Calculated properties

formula, symmetry, experimental value, functional, result
CaTa2O6, Fm-3m, CaTa2O6 (Pnma): volume 12.41 Å³/atom (diffraction), r²SCAN, cell volume per atom 13.5 Å³/atom
Pd9VSb2, "P4/mmm, #123", -, r²SCAN, principal EFG component Vzz at the V site -2.33 ×10²¹ V/m²; asymmetry parameter of the electric field gradient at V 0.00; modulus of the vanadium nuclear quadrupole coupling e²Qq/h 2.93 MHz; frequency of the uppermost V NQR line 0.629 MHz; principal EFG component Vzz at the Sb site 1.47 ×10²¹ V/m²; asymmetry parameter of the electric field gradient at Sb 0.00
In2IrBa6, "P2_1/c, #14", -, r²SCAN, on-site magnetic moment m_Ir 0.08 μB; on-site magnetic moment m_In 0.42 μB
D019 AlZr3, -, -, r²SCAN, (ρλ)_max (worst transport axis) 31.1 ×10⁻¹⁶ Ω m²
Co3FeTi2, "R-3m, #166", -, r²SCAN, second-order elastic constant C11 282 GPa; second-order elastic constant C12 110 GPa; second-order elastic constant C13 97.4 GPa; second-order elastic constant C33 300 GPa; second-order elastic constant C44 58.8 GPa; second-order elastic constant C14 27.1 GPa
C18H22N2O4, "P-1, #2", -, r²SCAN+rVV10, calculated minimum direct band gap 4.14 eV
Sn4Rh2Y, "Pnma, #62", -, r²SCAN, E_form -0.62 eV/atom
VRh2Te6, "C2/m, #12", -, r²SCAN+rVV10, Rh 4d orbital occupancy per atom 8.3; centroid of the occupied Rh 4d PDOS (EF = 0) -2.91 eV; V 3d orbital occupancy per atom 3.9; centroid of the occupied V 3d PDOS (EF = 0) -1.79 eV; Te 5s orbital occupancy per atom 1.9; centroid of the occupied Te 5s PDOS (EF = 0) -11.45 eV
GaCuV4C2, "P-6m2, #187", -, r²SCAN, shortest V–C bond length 1.99 Å; shortest V–Cu bond length 2.64 Å; shortest V–Ga bond length 2.69 Å
ordered TlI0.6Br0.4, "C2/m, #12", -, r²SCAN+rVV10, effective mass mn* for electrons 15° away from [10−1] 0.35 m₀; conduction-band effective mass normal to that direction 0.32 m₀
V3CaSb4, "Fmmm, #69", -, r²SCAN, logarithmic derivative of the magnetic moment with respect to volume 2.15; bulk modulus (K) 55.2 GPa
AgK2P, "Cmcm, #63", -, r²SCAN+rVV10, avg. Bader charge (K) 0.75 e; avg. Bader charge (Ag) -0.22 e; avg. Bader charge (P) -1.27 e
C28H28CoN2O6, P-1, -, r²SCAN+rVV10, electron effective mass in a direction tilted 12 degrees from the a axis 2.6 m₀; conduction-band effective mass at 20° from the c axis 5.2 m₀; electron effective mass m* along a direction tilted 5° from the reciprocal axis b* 30 m₀
Ca2C2At, "C2/c, #15", -, r²SCAN, cell volume per atom 23.4 Å³/atom
MoNa3H8, "I-42m, #121", -, r²SCAN, calculated energy band gap 1.93 eV
ZnY8P3Te4, "R-3m, #166", -, r²SCAN+rVV10, shear modulus G 44.5 GPa; Young modulus 111 GPa; negative ratio of transverse to axial strain 0.25; crystal density 5.51 g/cc; bulk modulus (K) 73.3 GPa; elastic anisotropy index Aᵁ 1.0